1. Ge₆Se₅Te (C2/m): PET-OMAD-S (machine-learned potential) lowest zone-center optical phonon frequency (negative if imaginary) -85.30 cm⁻¹
2. Sc₅Nb₂O₁₂ (C2/m): HSE06 electronic DOS in a window of about ±0.4 eV centered on the Fermi energy 0.050 states/eV per atom
3. Au2AsPO8 (C2): LDA conduction-band effective mass 3.12 m_e
4. Ge₂Si (I4̄m2): GFN1-xTB (tight binding) mean atomic volume 23.5 A^3/atom
5. SrTiF₅ (C2/c), at 1.5 GPa: r2SCAN (remark: without LO-TO splitting) highest optical phonon frequency at Γ 591 cm⁻¹
6. Ba₃Sb₂O₈ (R3̄m), ε_biax = -1.2% in the (0001) plane: r2SCAN E_strain 1.713 meV atom⁻¹, mean in-plane normal stress in the tension-positive convention -1.336 GPa
7. AgBi₃S₆ (P1̄): optPBE-vdW calculated Eg 0.00 eV
8. GaVO₄ (Cmcm): HSE06+BSE binding energy of the lowest zero-momentum exciton 1.087 eV, energy of the lowest optically active exciton 3.805 eV, RI at 589 nm (incl. excitons) 2.167
9. LaYGaSi (F4̄3m): PET-OMAD-S (machine-learned potential) mean atomic volume 23.1 A^3/atom
10. W₂IrRu (P4/mmm): PET-OMAD-S (machine-learned potential) Hill shear modulus 144.1 GPa, Hill Young's modulus EH 376.2 GPa, elastic tensor component C11 591.3 GPa, elastic tensor component C12 124.6 GPa, elastic tensor component C13 246.7 GPa, elastic tensor component C33 488.2 GPa
11. L12 Pt₃Ag, uniaxially strained by -0.8% along [001]: r2SCAN mean atomic volume 15.6 A^3/atom [expt.: unstrained Pt3Ag (Pm-3m): volume = 14.83 Å³/atom (diffraction)]
12. BeAl₂Te₄ (I4̄): r2SCAN formation enthalpy -0.53 eV per atom
13. SnMoS4 (Cm), on the lattice of SnMoSe4: HISS+SOC electronic DOS in a window of about ±0.2 eV centered on the Fermi energy 0.212 states/eV per atom
14. wurtz-kesterite Ag₂ZnSiS₄, ε_biax = +3% in the (010) plane: LDA mean atomic volume 20.1 A^3/atom
15. TiAu₂Al (P6₃/mmc): rev-vdW-DF2 calculated Eg 0.00 eV
16. HgGa₄P₄Se (R3m): HSE06 calculated Eg 1.66 eV